DFT results

As measured, CdS (α, wurtzite, P63mc) has a formation enthalpy of -34.5 kcal/mol (298 K).
Task: estimate the MACE-MPA-0 (machine-learned potential) result for rock-salt CdS (Fm-3m) (started as rocksalt) (remark: doubtful: it includes the strain energy of another functional's geometry).
Answer: formation energy from the elements -0.50 eV atom⁻¹

Q: What does revTPSS give for orthorhombic ordered Sr0.5Ca0.5HfO3 (Pmm2, orthorhombic) (remark: doubtful: it includes the strain energy of another functional's geometry)?
A: The formation energy from the elements is -3.34 eV atom⁻¹.

Task: estimate the PBE result for tetragonal TaTe4 (tantalum tetratelluride) (P4/mcc, tetragonal) (remark: doubtful: it includes the strain energy of another functional's geometry).
Answer: formation energy from the elements -0.23 eV atom⁻¹

Task: estimate the PBEsol result for tetragonal AgCoSr2 (P4/mmm, tetragonal).
Answer: formation energy from the elements 0.26 eV atom⁻¹

Task: estimate the PBE+D4 result for trigonal ordered InTe0.25Se0.5S0.25 (P3m1, trigonal) (P3m1-ordered, unlike-pair fraction 12%).
Answer: formation energy from the elements -0.43 eV atom⁻¹

Measurements on GeTe (R3m) find a formation enthalpy of -7.8 kcal/mol, or -0.169 eV/atom (298 K).
Task: estimate the r2SCAN result for cubic germanium telluride.
Answer: formation energy from the elements 0.00 eV atom⁻¹

Q: What does PBEsol give for orthorhombic FeO4Te (Cmmm, orthorhombic) (remark: not the ground state)?
A: The formation energy from the elements is -1.04 eV atom⁻¹.

Q: What does PBEsol give for orthorhombic CO8SiSn2 (Cmmm, orthorhombic)?
A: The formation energy from the elements is -1.40 eV atom⁻¹.

Q: What does PET-OMAD-S (machine-learned potential) give for rhombohedral CdPbSSe (R3m, rhombohedral)?
A: The formation energy from the elements is -0.52 eV atom⁻¹.

Q: What does PBE give for tetragonal Ge5Si (I-4m2, tetragonal)?
A: The formation energy from the elements is 0.01 eV atom⁻¹.

Task: estimate the PBE result for rhombohedral Cu2NiPt (R-3m, rhombohedral) (remark: doubtful: it includes the strain energy of another functional's geometry).
Answer: formation energy from the elements 0.00 eV atom⁻¹

Q: What does MACE-MPA-0+D3(BJ) (machine-learned potential) give for a two-dimensional structure of NiCl2 (nickel chloride)?
A: The formation energy from the elements is -0.73 eV atom⁻¹.

Q: What does SevenNet-l3i5 (machine-learned potential) give for Nb2CrN3 (Immm)?
A: The formation energy from the elements is -0.67 eV atom⁻¹.

Task: estimate the PBE result for tetragonal TaW (P4/nmm, tetragonal).
Answer: formation energy from the elements -0.07 eV atom⁻¹

Experimentally, La2Zr2O7 (Fd-3m) has a formation enthalpy of -4102 kJ/mol (powder, 298 K, high-temperature oxide melt drop solution calorimetry).
Q: What does PBEsol give for orthorhombic La2Zr2O7 (lanthanum zirconate) (Cmc21, orthorhombic)?
A: The formation energy from the elements is -3.55 eV atom⁻¹.

When PtSi (Pnma) is measured, the formation enthalpy is -120 kJ/mol (298.15 K).
Task: estimate the SevenNet-l3i5 (machine-learned potential) result for hexagonal PtSi (platinum silicide) (P63mc, hexagonal) (remark: doubtful: it relaxed to a cell whose proportions differ from the given one's by over 8%).
Answer: formation energy from the elements -0.42 eV atom⁻¹

Q: What does PET-OMat-S (machine-learned potential) give for rhombohedral ordered WS1.5Se0.5 (R3m, rhombohedral) (remark: doubtful: it includes the strain energy of another functional's geometry)?
A: The formation energy from the elements is -0.72 eV atom⁻¹.

Task: estimate the MACE-MPA-0 (machine-learned potential) result for triclinic ordered MgSi0.25Ge0.75N2 (P1, triclinic).
Answer: formation energy from the elements -0.72 eV atom⁻¹

Task: estimate the PBEsol result for hexagonal AsGaTb (P-6m2, hexagonal).
Answer: formation energy from the elements -0.71 eV atom⁻¹

Q: What does r2SCAN give for tetragonal KO6ScTi2 (I-42m, tetragonal) (remark: doubtful: it includes the strain energy of another functional's geometry)?
A: The formation energy from the elements is -3.18 eV atom⁻¹.

Q: What does PBEsol give for monoclinic ordered Hf0.5Zr0.5SeTe (P2/m, monoclinic)?
A: The formation energy from the elements is -1.08 eV atom⁻¹.

Task: estimate the PBE result for trigonal ordered Sc0.5Al0.5N (P3m1, trigonal).
Answer: formation energy from the elements -1.41 eV atom⁻¹

Task: estimate the PBEsol result for monoclinic O3PdPt3Te (Pm, monoclinic).
Answer: formation energy from the elements -0.10 eV atom⁻¹

Q: What does PBE give for cubic AuBe (Pm-3m, cubic)?
A: The formation energy from the elements is -0.13 eV atom⁻¹.